First-principles data

RbGeH3 (Pnma) by r2SCAN => V/N 19 Å³ per atom
rhombohedral CsVF₃ (R-3m) by r²SCAN+U => V/N 17 Å³ per atom
LiC6 (P6/mmm) by r2SCAN => V/N 8 Å³ per atom
Zr5Sn3Sb (Cmcm) by r2SCAN => V/N 22 Å³ per atom
orthorhombic FrFeMo₂O₈ (Pnma) by r²SCAN+U => V/N 17 Å³ per atom
NaSnF3 (R3m) by r2SCAN => V/N 18 Å³ per atom
monoclinic AgNiPdF₅ (Pm) by r²SCAN+U => V/N 13 Å³ per atom
monoclinic Cu₂TaPN₄ (Pc) by r²SCAN+rVV10 => V/N 11 Å³ per atom
K4O(O2) (C2/m) by r2SCAN => V/N 20 Å³ per atom
orthorhombic TiTaB₄ (Cmcm) by r2SCAN => V/N 9 Å³ per atom
tetragonal LiMn₂AgAs₂ (P4/nmm) by r2SCAN => V/N 19 Å³ per atom
hexagonal K₇AsTe₂ (P6₃/mmc) by PBE => V/N 44 Å³ per atom
hexagonal Cr₃Co₃GeAs₂ (P-62m) by PBE => V/N 13 Å³ per atom
tetragonal CaNiAsH (P4/nmm) by r2SCAN => V/N 15 Å³ per atom
tetragonal Cs₂CuF₆ (I4/mmm) by r²SCAN+rVV10 => V/N 19 Å³ per atom; vs experiment: Cs2CuF6 (Fm-3m): volume = 19.41 Å³/atom (diffraction)
monoclinic Mn₂CrTi₂N₅ (Cm) by r²SCAN+rVV10 => V/N 10 Å³ per atom